ordered In0.25Ga0.5Al0.25As [Pm, #6] was studied in DFT-PBE, where its lattice constant a equals 7.174 angstrom, its lattice parameter b equals 4.145 angstrom and its length of lattice vector c equals 7.179 angstrom.
V_Si (q = 0) (site 1 of 2) in ordered Ge0.5Si2.5N4 [I-4, #82] (28-atom host supercell) was studied in DFT-PBE, where its average outward movement of the atoms coordinating the defect site equals 0.122 angstrom and its displacement d_max of the most displaced host atom equals 0.198 angstrom.
Within DFT-PBEsol, the (010) surface of SnSiO4 [Pc] (10.7 Å film) is found to have a surface formation energy of 0.75 J m-2.
Within DFT-PBEsol, the TiO2 (010) surface [Pnma, #62] (film thickness 5.6 Å) is found to have an ionization potential of 7.87 eV. In the lab, TiO2 (phase not stated) shows an ionisation energy of 7.3 eV.
Within r2SCAN+D3(BJ), I_S (12-fold site) in PbCl2-type ThS2 [Pnma, #62] (sublattice concentration 1/16) is found to have a calculated largest Eg near the Fermi energy of 1.499 eV and a calculated ε(lowest unoccupied) − ε(highest occupied) of 0.000 eV.
Within vdW-DF2, the β-MoNi4 (110) surface (film thickness 8.1 Å) is found to have a calculated bandgap of 0.00 eV. In the lab, bulk MoNi4 (I4/m) shows a band gap of 0 eV (metallic, no gap).
Cs2Rb3KBr6 [Cmmm, #65] was studied in DFT-PBE, where its E_f equals -1.79 eV atom⁻¹.
the B20 MnSi (001) surface [P2_13, #198] (film thickness 4.5 Å) was studied in AM05 (remark: doubtful: it includes the strain energy of another functional's geometry), where its surface formation energy equals 2.64 J m-2.
Within HSE06@PBE, the ordered Sn0.25Si0.75 (11-20) surface [R3m, #160] (hydrogen-terminated film, 6.1 Å thick) is found to have an ionization potential of 5.19 eV.
B2Nb2S7O [Cm, #8] was studied in MACE-MPA-0 (machine-learned potential), where its G_Hill equals 26.07 GPa, its Hill Young's modulus EH equals 69.52 GPa, its highest phonon frequency at q = 0 for the cell used in the calculation equals 981.6 1/cm, its mixing energy relative to BNbO4 and BNbS4 in the I41/amd structure equals 89.23 meV/atom, its polycrystalline Poisson's ratio ν (Hill average) equals 0.333 and its longitudinal sound velocity vl (polycrystalline) equals 5.442 km/s.
The (010) surface of GaAl2Sb3 [Imm2] (13.0 Å film) was studied in DFT-PBEsol, where its E_vac − E_CBM equals 4.20 eV.
As_i (q = 0) in GaB6As [C2, #5] (32-atom supercell, elemental reference states) was studied in DFT-r2SCAN, where its energy of formation equals 2.15 eV.
Within revPBE, Ir_Ru in RuNiSi2 [P4/mmm, #123] (sublattice concentration 1/8) is found to have an electronic density of states near the Fermi level (within about 0.4 eV) of 0.376 states/eV per atom.
Within PET-OMat-S (machine-learned potential), the TiPtSi2 (010) surface [Pmn2_1, #31] (film thickness 11.2 Å) is found to have a surface formation energy of 1.55 J m-2.
ordered Si0.5Ge0.5O2 [C222_1, #20] was studied in DFT-HSE06, where its calculated bandgap equals 6.11 eV.
Within DFT (LDA), an ultrathin sheet of InI [Cmcm, #63] (2 ML) is found to have an ionization potential of 5.05 eV.
Within DFT (LDA), C_i (q = 0) in Ti2HfCN2 [P3m1, #156] (24-atom supercell, elemental reference states) (remark: doubtful: it includes the strain energy of another functional's geometry) is found to have an energy of formation of 4.93 eV.
V_Al (q = 0) (site 2 of 3) in Al5InN6 [P2/m, #10] (24-atom host supercell) was studied in LAK (remark: doubtful: the moment doesn't fit the electron count, so bands are partly filled on this k-mesh), where its net spin magnetic moment per cell equals 2.656 μB and its max. atomic spin moment ms equals 0.412 μB.
A (11-20)-oriented film of CsBiF6 (approximately 8 Å thick) was studied in HSE06@PBE, where its E_vac − E_CBM equals 5.98 eV.
O_i (q = 0) in ordered W0.25Mo0.75Se2 [P-6m2, #187] (36-atom host supercell) was studied in DFT-HSE06 (remark: doubtful: the cells may differ in a second way, such as a distortion that only some of them made, so their differences needn't come from the stated change), where its calculated largest Eg near the Fermi energy equals 1.127 eV and its calculated ε(lowest unoccupied) − ε(highest occupied) equals 1.127 eV.
Within DFT-PBEsol, V_Hf (q = 0) in scheelite HfGeO4 (24-atom supercell, elemental reference states) is found to have an energy of formation of 15.83 eV.
Nb_V in A15 V3Si [Pm-3n, #223] (sublattice concentration 1/24) was studied in DFT-r2SCAN, where its substitutional energy equals 0.38 eV.
A vanadium-on-Ti substitution in ZrTi2N3 [I4/mmm, #139] (sublattice concentration 1/10) was studied in DFT-PBE, where its lattice constant a equals 3.105 angstrom, its length of lattice vector c equals 13.13 angstrom, its average distance from the dopant site to its 6 nearest neighbors equals 2.191 angstrom and its atomic volume change ΔΩ/Ω0 equals -0.361 %.
In2GaP2Sb [P3m1, #156] was studied in PET-OMAD-S (machine-learned potential), where its bulk modulus equals 57 GPa.
Within PET-OMAD-S (machine-learned potential), NbSnS2Se2 [Pmm2, #25] (remark: doubtful: it includes the strain energy of another functional's geometry) is found to have an E_f of -0.50 eV atom⁻¹.
Within DFT-PBEsol, a neutral Al vacancy in ZrTaAlC [P-3m1] (32-atom cell) is found to have an electronic density of states near the Fermi level (within about 0.4 eV) of 0.444 states/eV per atom.
Within DFT (LDA), Sn_Si (next to 4 Al, 2 In and 3 Mg) in MgInAl2Si2 [Pmn2_1, #31] (sublattice concentration 1/8) is found to have a lattice constant a of 4.027 angstrom, a lattice parameter b of 7.360 angstrom, a length of lattice vector c of 7.624 angstrom, an average distance from the dopant site to its 9 nearest neighbors of 2.916 angstrom and an atomic volume change ΔΩ/Ω0 of 3.111 %.
ordered PbZr0.5Hf0.5O3 [R3m, #160] was studied in DFT-r2SCAN, where its average volume per atom equals 14.5 Å3/atom.
Within DFT-PBE, the HfO2 (100) surface [P4_2/nmc, #137] (film thickness 10.8 Å) is found to have a surface formation energy of 0.95 J m-2.
Within DFT-PBE, the ordered Ba0.5Sr0.5F2 (100) surface [Pmn2_1, #31] (film thickness 4.0 Å) is found to have a surface formation energy of 0.30 J m-2.
Within DFT-PBEsol, AgBiS2 [R-3m, #166] is found to have a lattice constant a of 3.989 angstrom, a length of lattice vector c of 18.48 angstrom, a crystal density of 7.450 g/cc, a nearest-neighbor distance averaged over all atoms of 2.744 angstrom and a shortest interatomic contact of 2.717 angstrom. When it is measured, a = 4.07, c = 19.06 Å (β, matildite). When AgBiS2 (matildite, P-3m1) is measured, the density is 6.9 g/cm³ (specific gravity of mineral).
Within MACE-MPA-0+D3(BJ) (machine-learned potential), a neutral Cu interstitial in Al2PSb [P-4m2] (32-atom cell, from the pure elements) is found to have an energy of formation of 1.15 eV.